[PBEsol+DMFT] hexagonal niobium manganese arsenide NbMnAs in P-62m, (10-10) face, 16.7 Å slab (remark: not the ground state): calculated band gap = 0.00 eV
[HSE] MgPd3Cu2 intermetallic, (10-10) slab, ~7 Å thick ({211} of the parent cubic lattice): calculated band gap = 0.00 eV
[HSE12] PtPd4Bi intermetallic, (010) slab, thickness: approx. 8 Å, indexing: ordered cell, substitution: Ni for outermost Pd: calculated band gap = 0.00 eV
[r2SCAN+rVV10] tetragonal RuPtNiAl3 intermetallic in P4mm, (110) face, 6.4 Å slab: calculated band gap = 0.00 eV
[HSE] trigonal NiAgCu4 intermetallic in P-3m1, (11-20) face, 7.8 Å slab: calculated band gap = 0.00 eV
[HSE] yttrium iridium phosphide YIr2P2, (100) slab, thickness: approx. 8 Å, indexing: ordered cell, substitution: Co for outermost Ir: calculated band gap = 0.00 eV
[HSE] hexagonal zirconium cobalt carbide ZrCoC in P-62m, (10-10) face, 15.4 Å slab: calculated band gap = 0.00 eV
[TM] tetragonal TiSiO4 in P-42_1m, (100) face, 10.9 Å slab: calculated band gap = 2.03 eV
[DD-RSH-CAM] monoclinic barium strontium yttrium oxide BaSrY2O5 in Cm: calculated band gap = 6.07 eV
[GGA-PBEsol] orthorhombic magnesium indium telluride MgIn2Te4 in Ama2: calculated band gap = 0.51 eV
[SCAN+rVV10] monoclinic thallium lead iodide Tl2PbI4 in C2/m: calculated band gap = 2.31 eV
[HISS] hexagonal CdCaPH in P6_3mc, (11-20) face, 8.4 Å slab: calculated band gap = 2.59 eV
[HSE] tetragonal YBaSe2H in P4/mmm: calculated band gap = 2.39 eV
[r²SCAN] tetragonal Ti2TaNi2Al5 intermetallic in P4/mbm, (100) face, 4.3 Å slab: calculated band gap = 0.00 eV
[TASK] orthorhombic rubidium thallium bromide Rb2TlBr3 in Immm: calculated band gap = 5.71 eV
[HSE] tetragonal ordered Cd0.5Zn0.5SnAs2 in I-4: calculated band gap = 0.45 eV
[GGA-PBEsol] tetragonal calcium tungsten oxide CaWO4 in I4_1/amd, (100) face, 3.7 Å slab: calculated band gap = 4.61 eV
[HSE] orthorhombic Zr6FeCo5 intermetallic in Cmmm: calculated band gap = 0.00 eV
[GW (G0W0@r2SCAN)] trigonal scandium aluminum nitride ScAl5N6 in P31m, (10-10) face, 9.6 Å slab: calculated band gap = 4.94 eV
[HISS+SOC] monoclinic TlCl2Br in Cm, two-dimensional (2D) nanosheet, 1-layer slab: calculated band gap = 3.60 eV
[HSE] Cr3Si-type Ta3Si: calculated band gap = 0.00 eV [lab value: band gap 0 eV (A15, a metal, no gap)]
[r2SCAN+D3(BJ)-ATM] BaTiO3 in C2/c, (001) surface, 8.9 Å film: calculated band gap = 4.22 eV [lab value: bulk BaTiO3 (P4mm): band gap 3.1 eV (powder, diffuse reflectance)]
[HSE] Fr2NiF4 in I4/mmm: calculated band gap = 4.77 eV
[HSEsol] trigonal PdNi2Au3Sn6 intermetallic in P-3m1, (10-10) face, 7.1 Å slab: calculated band gap = 0.00 eV